{"formula": "PuRu3B2", "sg": "P6/mmm, hexagonal", "xc": "DFT (r2SCAN)", "g(EF) [per eV per atom]": 0.89}
{"formula": "Cs2RbCdF6", "sg": "Fm-3m", "xc": "DFT (r2SCAN)", "ε1 at 633 nm": 3.1, "absorptive part ε2 of the complex permittivity for 633 nm light": 0.28}
{"formula": "Rh3AuGe4", "sg": "Pm, monoclinic", "xc": "DFT (r2SCAN)", "compression modulus [GPa]": 155}
{"formula": "LaIrGe2", "sg": "Cmcm, orthorhombic", "xc": "DFT (r2SCAN)", "mean atomic volume [Å^3/atom]": 20.9}
{"formula": "Mg2Pt5Cu", "sg": "I4/mmm, tetragonal", "xc": "DFT (r2SCAN)", "platinum 5d density of states at the Fermi energy per eV per platinum atom": 0.57, "copper 3d density of states at the Fermi energy per eV per copper atom": 0.17}
{"formula": "TaSe2", "sg": "P63mc, hexagonal", "xc": "r²SCAN+rVV10", "intraband plasma frequency [eV]": 4.27, "root-mean-square Fermi velocity [×10⁵ m/s]": 5.28, "resistivity–mean free path product (ρλ) [×10⁻¹⁶ Ω m²]": 15.1, "minimum plasma frequency [eV]": 1.51, "largest principal plasma frequency [eV]": 5.12, "ρ × λ (best axis) [×10⁻¹⁶ Ω m²]": 10.8, "measured": "TaSe2 (P63/mmc): plasma energy = 0.746 eV (single crystal, along c, polarised reflectivity)"}
{"formula": "La2YCo2B2N3", "sg": "I4/mmm, tetragonal", "xc": "DFT (r2SCAN)", "magnitude of the B quadrupole coupling constant [MHz]": 0.934, "highest B NQR frequency [MHz]": 0.467}
{"formula": "Tl2LaYS4", "sg": "P2/m", "xc": "r²SCAN+rVV10", "avg. Bader charge (Tl) [e]": 0.61, "avg. Bader charge (La) [e]": 1.90, "avg. Bader charge (Y) [e]": 2.02, "avg. Bader charge (S) [e]": -1.28}
{"formula": "LiTlCdTe2", "sg": "C2/m, monoclinic", "xc": "hybrid DFT (HSE06)", "calculated band gap [eV]": 2.00}
{"formula": "BaIr4Se8", "sg": "C2/m, monoclinic", "xc": "hybrid DFT (HSE06)", "calculated minimum direct band gap [eV]": 1.61, "calculated energy gap including spin-orbit interaction [eV]": 1.43, "calculated spin-orbit-corrected direct band-gap energy [eV]": 1.57}
{"formula": "CsRbSiSe2S", "sg": "C2/m", "xc": "r²SCAN+rVV10", "electron effective mass at 20° from the normal to the bc plane [m0]": 0.74, "electron effective mass me* along the b direction [m0]": 1.2, "electron effective mass at 20° from the c axis [m0]": 3.9}
{"formula": "Ca5(AsO4)3(O2)", "sg": "P63/m, hexagonal", "xc": "DFT (r2SCAN)", "mean atomic volume [Å^3/atom]": 13.1}
{"formula": "NiCm6Si2S14", "sg": "P3, trigonal", "xc": "DFT (r2SCAN)", "in-plane (ab) electron effective mass [m0]": 20, "electron m* (∥ c) [m0]": 9.8}
{"formula": "Hf3GeO8", "sg": "I-42m, tetragonal", "xc": "DFT (r2SCAN)", "bulk modulus divided by modulus of rigidity": 4.27, "longitudinal sound velocity [km s⁻¹]": 5.65, "vt [km s⁻¹]": 2.39, "mean sound speed [km s⁻¹]": 2.70, "characteristic Debye temperature Θ [K]": 363, "minimal lattice thermal conductivity (k_min) [W/(m K)]": 1.2}
{"formula": "LaAu2GaAl", "sg": "I-4m2, tetragonal", "xc": "DFT (r2SCAN)", "absorption cross section per unit volume of a small sphere in water from 400 to 700 nm [μm²/μm³]": 19, "absorption cross section per unit volume of a small sphere in water from 700 to 1350 nm [μm²/μm³]": 6.0}
{"formula": "Ba2PrPaO6", "sg": "P21/c, monoclinic", "xc": "DFT (r2SCAN)", "remark": "4f levels left out", "E above hull [meV per atom]": 0.0, "crystallographic density Dx [g/cm³]": 6.96}
{"formula": "LaZnAl3", "sg": "I4mm, tetragonal", "xc": "DFT (r2SCAN)", "intraband plasma frequency [eV]": 3.29, "root-mean-square Fermi velocity [×10⁵ m/s]": 5.66, "resistivity–mean free path product (ρλ) [×10⁻¹⁶ Ω m²]": 27.1, "minimum plasma frequency [eV]": 3.05, "largest principal plasma frequency [eV]": 3.41, "ρ × λ (best axis) [×10⁻¹⁶ Ω m²]": 25.9}
{"formula": "ZnGe13Si17P", "sg": "Pm, monoclinic", "xc": "DFT (r2SCAN)", "occupation n_3d per Zn atom": 9.9, "centroid of the occupied Zn 3d PDOS (EF = 0) [eV]": -6.85, "occupation n_4s per Ge atom": 1.3, "centroid of the occupied Ge 4s PDOS (EF = 0) [eV]": -9.24, "occupation n_4p per Ge atom": 2.7, "centroid of the occupied Ge 4p PDOS (EF = 0) [eV]": -3.63}
{"formula": "C4H10AuO2PSe2", "sg": "Iba2, orthorhombic", "xc": "r²SCAN+rVV10", "enthalpy of formation [eV/atom]": -0.38}
{"formula": "FrIn3Br8", "sg": "P-3m1, trigonal", "xc": "r²SCAN+rVV10 shifted to the HSE06 gap", "n(E ⊥ c) at 589 nm": 1.83, "n (E ∥ c, λ = 589 nm)": 1.93}
{"formula": "Sr8SbAs5", "sg": "I-4, tetragonal", "xc": "r²SCAN+rVV10", "strontium 4d density of states at the Fermi energy per eV per strontium atom": 0.31, "antimony 5s density of states at the Fermi energy per eV per antimony atom": 0.007, "antimony 5p density of states at the Fermi energy per eV per antimony atom": 2.18, "arsenic 4s density of states at the Fermi energy per eV per arsenic atom": 0.007, "arsenic 4p density of states at the Fermi energy per eV per arsenic atom": 1.33}
{"formula": "La2AgGa7", "sg": "P-4m2, tetragonal", "xc": "DFT (r2SCAN)", "CIELAB lightness": 82, "colour parameter a*": 0.00, "b* (CIELAB color)": 0.00, "CIELAB chroma": 0.00}
{"formula": "Y3CuGa2Al3", "sg": "P-62m, hexagonal", "xc": "DFT (r2SCAN)", "imaginary part of the interband dielectric function at 3 eV": 15, "imaginary part of the interband dielectric function at 5 eV": 7.6}
{"formula": "AuScS2", "sg": "P2/c, monoclinic", "xc": "DFT (r2SCAN)", "Au–S nearest-neighbor distance [Å]": 2.31, "Sc–S nearest-neighbor distance [Å]": 2.57}
{"formula": "CaCuSn2", "sg": "Cmcm, orthorhombic", "xc": "DFT (r2SCAN)", "occupation n_3d per Cu atom": 9.7, "centroid of the occupied Cu 3d PDOS (EF = 0) [eV]": -3.69, "occupation n_5s per Sn atom": 1.6, "centroid of the occupied Sn 5s PDOS (EF = 0) [eV]": -7.49, "occupation n_5p per Sn atom": 3.1, "centroid of the occupied Sn 5p PDOS (EF = 0) [eV]": -3.13}
{"formula": "Ba2ZnTeO6", "sg": "R-3m, rhombohedral", "xc": "DFT (r2SCAN)", "effective mass of electrons [m0]": 0.40}
{"formula": "Pt2CoGa", "sg": "I4/mmm, tetragonal", "xc": "DFT (r2SCAN)", "R(450 nm) [%]": 53, "R(550 nm) [%]": 55, "R(633 nm) [%]": 53, "R(650 nm) [%]": 54}
{"formula": "ScNiCuIn", "sg": "F-43m", "xc": "DFT (r2SCAN)", "occupation n_5s per In atom": 1.2, "centroid of the occupied In 5s PDOS (EF = 0) [eV]": -6.51, "occupation n_5p per In atom": 2.9, "centroid of the occupied In 5p PDOS (EF = 0) [eV]": -3.00}
{"formula": "PbAc2CoO6", "sg": "P21/c, monoclinic", "xc": "hybrid DFT (HSE06)", "calculated band gap [eV]": 2.16}
{"formula": "Mg2Ni3As", "sg": "P63/mmc, hexagonal", "xc": "DFT (r2SCAN)", "imaginary part of the interband dielectric function at 0.5 eV": 82, "imaginary part of the interband dielectric function at 0.75 eV": 50, "imaginary part of the interband dielectric function at 1 eV": 46, "imaginary part of the interband dielectric function at 1.25 eV": 27, "imaginary part of the interband dielectric function at 1.5 eV": 21, "imaginary part of the interband dielectric function at 2 eV": 15}
{"formula": "V3Zn2N", "sg": "P4132, cubic", "xc": "DFT (r2SCAN)", "EFG Vzz (V) [×10²¹ V/m²]": 6.50, "ηQ(V)": 0.27, "magnitude of the V quadrupole coupling constant [MHz]": 8.18, "highest V NQR frequency [MHz]": 1.74, "EFG Vzz (Zn) [×10²¹ V/m²]": -1.87, "ηQ(Zn)": 0.00}
{"formula": "Au5In2Ga", "sg": "P1, triclinic", "xc": "DFT (r2SCAN)", "g(EF) [per eV per atom]": 0.33}